Simulation summary

hybrid DFT (HSE06) gives rhombohedral SnGeSi$_{3}$ (R3m, #160) a computed smallest direct gap of 0.310 eV.
sX-LDA gives monoclinic InAl$_{3}$N$_{3}$P (Pm, #6) a computed smallest direct gap of 0.179 eV.
evGW0@r2SCAN gives orthorhombic AlBP$_{2}$ (Pmn2$_{1}$, #31) (uniaxially strained by +2.4% along [001], zero transverse strain) a computed smallest direct gap of 1.636 eV.
hybrid DFT (HSE06) gives Mg2SiO4 (P-3m1) a computed smallest direct gap of 6.674 eV. Measurements on Mg2SiO4 (Pnma) find an optical gap of 8.4 eV (optical absorption and reflectivity).
DFT (LDA) predicts that trigonal HfSn$_{4}$S$_{3}$Se$_{7}$ (P3m1, #156) has a computed smallest direct gap of 0.610 eV.
hybrid DFT (HSE06) predicts that Cd2Zn2SeTe3 (Pmm2) has a computed smallest direct gap of 1.613 eV.
DD-RSH-CAM gives monoclinic HfZrPtS$_{6}$ (Cm, #8) a computed smallest direct gap of 2.001 eV.
rVV10 gives rhombohedral In$_{2}$Sb$_{2}$S$_{3}$Se$_{3}$ (R3m, #160) (+2% isotropic strain within the (0001) plane) a computed smallest direct gap of 0.932 eV.
DFT (PBEsol) gives trigonal MgZn$_{5}$S$_{3}$Se$_{3}$ (P3m1, #156) (+2.4% isotropic strain within the (0001) plane) a computed smallest direct gap of 1.569 eV.
TM gives trigonal ScGaAlN$_{3}$ (P3m1, #156) (+1.5% isotropic strain within the (0001) plane) a computed smallest direct gap of 2.214 eV.
r2SCAN+D4 gives orthorhombic Na$_{2}$AgBr$_{3}$ (Immm, #71) (lattice parameters set to Na$_{2}$AgCl$_{3}$ values) a computed smallest direct gap of 3.671 eV.
hybrid DFT (HSE06) gives β-Al2TiO5 (Cmcm) (+2% uniaxial strain along [001]) a computed smallest direct gap of 5.049 eV.
hybrid DFT (HSE06) gives Ba3Ca3Bi2SbH3 (R32) (at 2 GPa) a computed smallest direct gap of 1.111 eV.
GW (G0W0 from r2SCAN) gives orthorhombic Ti$_{3}$GeO$_{8}$ (Pmmm, #47) a computed smallest direct gap of 2.975 eV.
DFT (r2SCAN) predicts that CsHS3 (P21) has a computed smallest direct gap of 2.242 eV.
DD-RSH-CAM gives CuAlSnSe4 (I-4) a computed smallest direct gap of 2.131 eV.
GW (G0W0 from PBEsol) gives monoclinic MgHgS$_{2}$ (C2/m, #12) a computed smallest direct gap of 3.279 eV.
r2SCAN50 gives orthorhombic SiC (Pnnm, #58) (at a pressure of 6 GPa) a computed smallest direct gap of 5.355 eV. Experimentally, SiC (3C, F-43m) at ambient pressure has a smallest direct gap of 5.8 eV (X5v-X1c critical point transition, assigned with band calculation, reflectivity).
r2SCANh gives rhombohedral BaGeF$_{6}$ (R$\bar{3}$m, #166) a computed smallest direct gap of 8.114 eV.
WC gives monoclinic SnHfO$_{3}$ (P2$_{1}$/m, #11) a computed smallest direct gap of 2.238 eV.
MN12-SX predicts that beta-TeO$_{3}$ has a computed smallest direct gap of 3.254 eV.
DSH predicts that rhombohedral LaSc$_{3}$O$_{6}$ (R3, #146) has a computed smallest direct gap of 7.346 eV.
B3LYP gives monoclinic ZnV$_{2}$O$_{6}$ (C2, #5) (-1.5% isotropic strain within the (100) plane) a computed smallest direct gap of 4.348 eV. When unstrained ZnV2O6 (C2/m) is measured, the smallest direct gap is 2.6 eV (powder, diffuse reflectance).
r2SCAN+D3(BJ) gives tetragonal CaAcGaO$_{4}$ (I4mm, #107) (lattice parameters set to SrAcGaO$_{4}$ values) a computed smallest direct gap of 4.162 eV.
r2SCAN0 gives ScSbO4 (Cmmm) a computed smallest direct gap of 4.512 eV.
DFT (r2SCAN) predicts that orthorhombic BaAl$_{2}$S$_{4}$ (Cccm, #66) has a computed smallest direct gap of 4.163 eV. In experiments on BaAl2S4 (cubic, Pa-3), the band gap is 4.1 eV.
MN12-SX gives rhombohedral Pb$_{2}$Ge$_{2}$STe$_{3}$ (R3m, #160) a computed smallest direct gap of 1.704 eV.
HSE03 predicts that orthorhombic Al$_{4}$NP$_{3}$ (Amm2, #38) has a computed smallest direct gap of 0.282 eV.
rVV10 predicts that AsSBr (P-1) (at 6 GPa) has a computed smallest direct gap of 1.154 eV.
DFT (PBEsol) predicts that monoclinic Na$_{3}$LiSr$_{2}$O$_{4}$ (Cm, #8) (-1% isotropic strain within the (100) plane) has a computed smallest direct gap of 2.819 eV.
GW (G0W0 from HSE06) predicts that monoclinic GaAl$_{3}$N$_{2}$P$_{2}$ (Pm, #6) (uniaxial strain ε = +4.5% along [001]) has a computed smallest direct gap of 1.942 eV.
DFT (r2SCAN) predicts that rhombohedral Pb$_{3}$SnO$_{6}$ (R$\bar{3}$, #148) (at a pressure of 6 GPa) has a computed smallest direct gap of 2.149 eV.